crystal & space group & experiment & theory & result \\
\hline
NbON & P21/m & NbON (P21/c): band gap = 2.1 eV (film) & HSE06 & computed E_gap 2.44 eV \\
Ca2AgGa2 & P4/mbm & - & r2SCAN & DOS(EF) 0.43 per eV per atom \\
CrAuTe₄ & P2/m, monoclinic & - & r2SCAN+rVV10 & DOS(EF) 0.068 per eV per atom \\
VZnSn4 & P4/mcc & - & r2SCAN & resistivity × MFP, worst axis 26.4 ×10⁻¹⁶ Ω m² \\